Simulation summary

When CaF2-type FeSi₂ (+2.4% biaxial strain in the (001) plane) is calculated with DFT-PBEsol, the mean density of states in a window of roughly ±0.2 eV centred on EF is 0.851 states/eV per atom, the mean Fermi velocity ⟨vF⟩ is 4.089 10⁵ m/s, the strain-induced change in total energy is 5.914 meV per atom and the average in-plane normal stress (+ tensile, − compressive) is 3.781 GPa.
We ran PET-MAD-S 1.6 (machine-learned potential) on HfTi₃C₂N₂ [Pmmm, orthorhombic] and found that its bulk modulus B0 is 255 GPa.
When Al₄PAs₂Sb [R3m, rhombohedral] (at 3 GPa) is calculated with PET-OMAD-S (machine-learned potential), the mean atomic volume is 23 Å^3/atom.
We ran PET-OMAD-S (machine-learned potential) on KLiS (potassium lithium sulfide) [P4/nmm, tetragonal] and found that its mean atomic volume is 21 Å^3/atom.
When La₃YO₈ (lanthanum yttrium oxide) [Cm, monoclinic] is calculated with DFT (LDA), the calculated Eg (direct) is 3.489 eV.
When Ag4S3O3 [P1] is calculated with hybrid DFT (HSE06) (remark: doubtful), the directionally averaged hole effective mass (harmonic mean) is 1.668 m_0.
When NiGaP [F-43m] (on the lattice of NiAlP) is calculated with PBEsol+DMFT, the largest long-lived d-shell local moment in the paramagnetic state is 0.023 μB, the max. d-shell μ_inst is 0.971 μB and the quasiparticle mass renormalisation is 1.097.
We ran SOGGA11-X on Sr₂HfPtO₆ (strontium hafnium platinum oxide) [C2/m, monoclinic] and found that its calculated Eg (direct) is 5.907 eV.
When LiScTe₂ (lithium scandium telluride) [R-3m, rhombohedral] is calculated with PET-MAD-S 1.6 (machine-learned potential), the formation enthalpy is -1.4 eV atom⁻¹.
We ran optB88-vdW on Ba2AuCu [R3m] (+2.4% uniaxial strain along [1-100]) and found that its mean atomic volume is 38 Å^3/atom.
When ZrW₂S₆ (zirconium tungsten sulfide) [C2/m, monoclinic] is calculated with HSE06+D3(BJ), the formation enthalpy is -1.1 eV atom⁻¹.
When stibnite Sb₂S₃ (+1% uniaxial strain along [001]) is calculated with rVV10, the strain-induced change in total energy is 0.286 meV per atom and the axial stress under uniaxial loading (tensile positive) is 0.359 GPa.
We ran mBJ on YSbO₃ [R3m, rhombohedral] and found that its calculated Eg (direct) is 4.803 eV.
When MoVS4 [P-6m2] is calculated with rVV10, the magnetization M is 0.1 Bohr magnetons per atom.
We ran hybrid DFT (HSE06) on Mg₂SiO₄ [P-3m1, trigonal] (+2.4% uniaxial strain along [1-100]) and found that its calculated Eg (direct) is 6.589 eV. In the lab, unstrained Mg2SiO4 (forsterite, Pnma) shows a band gap of 8.7 eV (300 K, normal-incidence specular reflectance).
When rhombohedral BiFeO₃ [R3c, rhombohedral] (-3% biaxial strain in the (0001) plane, other dimensions held) is calculated with MACE-MPA-0 (machine-learned potential), the lowest zone-centre optic mode frequency (negative when imaginary) is 92.23 1/cm.
When TlHF₂ [R-3m, rhombohedral] is calculated with PET-MAD-S 1.6 (machine-learned potential) (remark: without LO-TO splitting), the highest phonon wavenumber at q = 0 (without LO–TO splitting) is 1381 1/cm.
We ran PET-OMat-S+D3(BJ) (machine-learned potential) on Mg₇BeSe₈ (magnesium beryllium selenide) [P3m1, trigonal] and found that its bulk modulus B0 is 52 GPa.
When WO₂Cl₂ [Pmc2₁, orthorhombic] is calculated with hybrid DFT (HSE06), the calculated bandgap energy is 3.2 eV. When WO2Cl2 (Cc) is measured, the band gap is 2.8 eV (UV-vis diffuse reflectance).
We ran DFT-PBEsol on BeZnSe2 [P-4m2] (-1% uniaxial strain along [001]) and found that its calculated Eg (direct) is 2.396 eV.
When Na2LaBiTeS3 [Pm] is calculated with DFT (LDA), the mean atomic volume is 25 Å^3/atom.
When Ti4WNi3 [P4/mmm] is calculated with hybrid DFT (HSE06), the mean density of states in a window of roughly ±0.2 eV centred on EF is 0.783 states/eV per atom.
When intermetallic SrCa₂LaNi [P4/mmm, tetragonal] is calculated with PET-OMat-S (machine-learned potential), the elastic stiffness constant C44 is 15.89 GPa, the νH is 0.263, the isotropic aggregate VP is 3.595 km s⁻¹, the shear sound speed (polycrystalline) is 2.039 km s⁻¹ and the Debye temperature (elastic) is 203.9 K.
When WRu₃Si₄ (tungsten ruthenium silicide) [R3, rhombohedral] (+2.25% shear strain between [11-20] and [1-100]) is calculated with DFT (r2SCAN) (remark: without LO-TO splitting), the highest phonon wavenumber at q = 0 (without LO–TO splitting) is 441 1/cm.